Crystal	Symmetry	Case	experiment	Theory	Remark	Highest optical phonon frequency at Γ [cm-1]
Sn2GeSi	Pmm2	-	-	GFN1-xTB (tight binding)	without LO-TO splitting	345
epsilon-FeSi-type nickel monosilicide	-	-	NiSi (Pnma): highest zone-centre phonon 398 cm⁻¹ (film, Raman scattering at room temperature)	r²SCAN	without LO-TO splitting	388
rhombohedral AuSiAs	R3m	ε_[11-20] = +3%, uniaxial	-	r²SCAN	without LO-TO splitting	479
tetragonal Y2AgSn	P4/mmm	-	-	HSE06	without LO-TO splitting	181
orthorhombic AlBN2	Pmn21	-	-	r²SCAN	without LO-TO splitting	997
rhombohedral Pb4GeS4Se	R3m	same cell size and shape as Pb4SnS4Se	-	PBEsol	without LO-TO splitting	227
cubic TaMnFeSn	F-43m	-	-	HSE06	without LO-TO splitting	306
NbMo4Pt2Al	P-4m2	-	-	HSE06	without LO-TO splitting	480
Mg4ZnCd3Ga4	P-43m	-	-	r²SCAN	without LO-TO splitting	242
Ni3Cu2	R-3m	at 8 GPa	-	PBEsol	without LO-TO splitting	314
monoclinic barium metaniobate	C2/m	-	-	PBEsol	without LO-TO splitting	835
tetragonal CdHgS2	I-42d	-	-	r²SCAN	without LO-TO splitting	282